Simulation summary

Ca5Pd4Ag (P4/mmm, no. 123) / GAM (remark: doubtful: it includes the strain energy of another functional's geometry) / formation energy per atom: -0.4 eV per atom
TlAsTe2 (R3m, no. 160) / DFT-HSE06 / formation energy per atom: -0.1 eV per atom
ScGeSe3 (Cmc21), sheet, 1 layer / DFT (LDA) (remark: doubtful: it includes the strain energy of another functional's geometry) / formation energy per atom: -0.9 eV per atom
PdAu2Zn6 (C2/m, no. 12) / mBEEF (remark: doubtful: it includes the strain energy of another functional's geometry) / formation energy per atom: -0.3 eV per atom
Pb4SnSeTe4 (R-3m) / r2SCAN+rVV10 / formation energy per atom: -0.5 eV per atom
Nb2Rh2InSb (I-42d, no. 122) / WC (remark: doubtful: it includes the strain energy of another functional's geometry) / formation energy per atom: -0.4 eV per atom
CoPt2Cu2 (R-3m, no. 166) / DFT-PBEsol / formation energy per atom: 0.0 eV per atom
Co4Pd3Mn2 (C2/m, no. 12) / DFT-r2SCAN (remark: doubtful: it includes the strain energy of another functional's geometry) / formation energy per atom: -0.1 eV per atom
SrAu8Ag3 (Cm, no. 8) / DFT-r2SCAN / formation energy per atom: -0.2 eV per atom
M-type yttrium orthotantalate / DFT-HSE06 / formation energy per atom: -3.4 eV per atom; vs experimental value: formation enthalpy = -2067 kJ/mol, or -3.571 eV/atom (powder, 298 K, oxide melt solution calorimetry)
Ta2Si3Ge (Amm2) / DFT-r2SCAN / formation energy per atom: -0.3 eV per atom
Cd5SeTe4 (I-4, no. 82) / SCAN (remark: doubtful: it includes the strain energy of another functional's geometry) / formation energy per atom: -0.5 eV per atom
In5Sb3S3 (Pmm2) / DFT (LDA) (remark: doubtful: it includes the strain energy of another functional's geometry) / formation energy per atom: -0.3 eV per atom
Cu4Ge2Te3Se3 (P1, no. 1) / DFT-PBEsol / formation energy per atom: -0.1 eV per atom
Cs2GeF2BrCl3 (Fmm2, no. 42) / rMS-RPBEl (remark: doubtful: it includes the strain energy of another functional's geometry) / formation energy per atom: -1.7 eV per atom
La2Y3PdPt (P-1, no. 2) / PET-OMat-S (machine-learned potential) / formation energy per atom: -0.6 eV per atom
In2AlSb3 (Pmmn, no. 59) / SOGGA / formation energy per atom: 0.0 eV per atom
Ba4Au2O (I4/mmm, no. 139) / TM (remark: doubtful: it includes the strain energy of another functional's geometry) / formation energy per atom: -1.0 eV per atom
tetratantalum hafnium pentacarbide (I4/m, no. 87) / DFT-HSE06 (remark: doubtful: it includes the strain energy of another functional's geometry) / formation energy per atom: -0.8 eV per atom
Hg4Sn2SiGeAs8 (Amm2, no. 38) / DFT-PBEsol / formation energy per atom: 0.0 eV per atom
BaSrNiF6 (P3m1, no. 156) / DFT-PBEsol / formation energy per atom: -3.1 eV per atom
CoNiB2 (C2/m, no. 12) / DFT-r2SCAN / formation energy per atom: -0.3 eV per atom
Ti3TaIn2C2 (P3m1, no. 156) / MACE-MPA-0 (machine-learned potential) / formation energy per atom: -0.6 eV per atom
La3Rh2In2Ga (Amm2, no. 38) / vdW-DF3-opt1 / formation energy per atom: -0.7 eV per atom
RuIrCuAl (P4mm, no. 99) / vdW-DF3-opt1 (remark: doubtful: it includes the strain energy of another functional's geometry) / formation energy per atom: -0.2 eV per atom
Cs2Rb3CuSb2 (R3m, no. 160) / DFT-r2SCAN / formation energy per atom: -0.5 eV per atom
Ni2AlSi2Ge (P21, no. 4) / MS1 (remark: doubtful: it includes the strain energy of another functional's geometry) / formation energy per atom: -0.3 eV per atom
TiV2SnO (Cmcm) / DFT-r2SCAN / formation energy per atom: -1.0 eV per atom
MgZr3Pt2PdIn2 (Amm2, no. 38) / SevenNet-0 (machine-learned potential) / formation energy per atom: -0.8 eV per atom
Mo2As3P (P1, no. 1) / DFT (LDA) (remark: doubtful: it includes the strain energy of another functional's geometry) / formation energy per atom: -0.3 eV per atom
Zr3Ni4Si2 (P-62m, no. 189) / DFT-HSE06 (remark: doubtful: it includes the strain energy of another functional's geometry) / formation energy per atom: -0.7 eV per atom
Sc2N (I41/amd, no. 141) / DFT (LDA) (remark: doubtful: it includes the strain energy of another functional's geometry) / formation energy per atom: -1.7 eV per atom